Q: What does SCAN give for Sr2CuBiO6 in #225 (remark: doubtful: it includes the strain energy of another functional's geometry)?
A: The heat of formation is -1.77 eV/atom.

Task: estimate the DFT (PBE) result for Fe3CoNi2 in P4/mmm.
Answer: DOS within ~0.2 eV of EF 0.858 states/eV per atom, spin polarisation in the vicinity of the Fermi level -56.68 % and maximum atom-resolved spin moment 2.668 μB

Task: estimate the DFT (PBE) result for MgTe in #216.
Answer: cell volume per atom 34.5 A^3/atom
As measured, MgTe (P63mc) has a volume of 32.42 Å³/atom (diffraction).

Task: estimate the HSE06@PBE result for GeSiO4 in #82.
Answer: computed band-gap energy 6.71 eV

Q: What does r²SCAN+rVV10 give for LaNi2Ge2 in #139?
A: The cell volume per atom is 17.2 A^3/atom.

Q: What does PET-OMAD-S (machine-learned potential) give for anti-NiAs-type NbN (-2% biaxial strain in the (10-10) plane)?
A: The cell volume per atom is 10.2 A^3/atom.
When unstrained NbN (P63/mmc) is measured, the volume is 10.55 Å³/atom (diffraction).

Task: estimate the DFT (PBEsol) result for NaNiFeAs2 in #119 (remark: doubtful: it includes the strain energy of another functional's geometry).
Answer: heat of formation -0.31 eV/atom

Task: estimate the DFT (PBEsol) result for Cd4SeTe3 in #12.
Answer: cell volume per atom 25.7 A^3/atom

Task: estimate the PET-OMat-S (machine-learned potential) result for FeCo2Ni in #123 (-1% biaxial strain in the (100) plane).
Answer: strain energy 1.247 meV atom⁻¹ and avg. in-plane stress (+ = tension) -1.954 GPa

Task: estimate the PET-OMat-S+D3(BJ) (machine-learned potential) result for Ca6As2Cl3Br3 in #47 (-3% biaxial strain in the (001) plane).
Answer: strain energy 18.13 meV atom⁻¹ and avg. in-plane stress (+ = tension) -3.778 GPa

Task: estimate the r2SCAN meta-GGA result for Zr2As3NS12 in Pm.
Answer: heat of formation -0.44 eV/atom

Q: What does DFT (PBE) give for W6PtAl in Pm-3?
A: The DOS within ~0.2 eV of EF is 0.372 states/eV per atom.